niobium(IV) carbide (space group P-6m2, No. 187), under uniaxial strain of +0.8% in the [0001] direction by DFT (PBEsol) -> volume 11.4 A^3/atom; vs observed: unstrained NbC (Fm-3m): volume = 11.16 Å³/atom (diffraction)
ordered In0.375Ga0.5Al0.125P (space group Pm, No. 6) by PET-OMAD-S (machine-learned potential) -> volume 22.1 A^3/atom
AlB2-type chromium diboride by r2SCAN meta-GGA (remark: doubtful) -> volume 7.9 A^3/atom; vs observed: volume = 7.82 Å³/atom (diffraction)
BeCd3SeTe3 (space group Amm2, No. 38) by PET-MAD-S 1.6 (machine-learned potential) -> volume 30.1 A^3/atom
ordered Ta0.5Nb0.5C (space group Pm, No. 6) by PET-MAD-S 1.6 (machine-learned potential) -> volume 11.2 A^3/atom
La2Cu2PbSn (space group P-6m2, No. 187), (0001)-plane biaxial strain: -0.8% by r2SCAN meta-GGA -> volume 25.3 A^3/atom
D8m pentamolybdenum trisilicide, P = 4 GPa by r2SCAN meta-GGA -> volume 14.0 A^3/atom; vs observed: Mo5Si3 (I4/mcm) at ambient pressure: volume = 14.17 Å³/atom (diffraction)
FePdNi (space group Ama2, No. 40) by EAM (force field) (remark: doubtful: it relaxed to a cell whose proportions differ from the given one's by over 8%) -> volume 12.6 A^3/atom
Pd3In2Sn3 (space group R-3m, No. 166), P = 5 GPa by DFT (PBEsol) -> volume 19.0 A^3/atom
Al8C2S7O (space group Cm), +1.5% biaxial strain in the (010) plane by DFT (PBEsol) -> volume 18.8 A^3/atom
BiSb3S2Se2Te2 (space group Pm, No. 6), under uniaxial strain of -3.6% in the [100] direction by r2SCAN+D3(BJ) -> volume 28.7 A^3/atom
PtCd3 (space group I4/mmm, No. 139) by DFT (PBEsol) -> volume 18.0 A^3/atom
MgSn5O6 (space group P4mm) by rev-vdW-DF2 -> volume 17.9 A^3/atom
ScBiO3 (space group Cc, No. 9), under uniaxial strain of +1.5% in the [001] direction by DFT (PBEsol) -> volume 13.6 A^3/atom; vs observed: unstrained ScBiO3 (C2): volume = 13.73 Å³/atom (diffraction)
Ti7FeN2 (space group Fm-3m) by AM05 (remark: not the ground state) -> volume 13.5 A^3/atom
RbMgBiCl6 (space group P312, No. 149), P = 3 GPa by r2SCAN meta-GGA -> volume 27.7 A^3/atom